At the hybrid DFT (HSE06) level, niobium diarsenide (NbAs2) (C2/m) (under biaxial strain of +3% in the (100) plane) shows a theoretical band-gap energy of 0.00 eV. Measurements on unstrained NbAs2 (C2/m) find a band gap of 0 eV (a metal, no gap).

According to DFT (LDA), Al1 Ga1 In2 P4 (Pmm2) has a theoretical band-gap energy of 1.15 eV. In experiments on Al0.25Ga0.25In0.5P (alloy, F-43m), the band gap is 2.25 eV (disordered alloy, at direct-indirect crossover composition).

At the TASK level, Al2 N3 Sc1 (P3m1) (at 8 gigapascals) shows a theoretical band-gap energy of 4.08 eV.

According to hybrid DFT (HSE06), Ru2HfGe2 (I4/mmm) (on the lattice of Co2HfGe2) has a theoretical band-gap energy of 0.00 eV.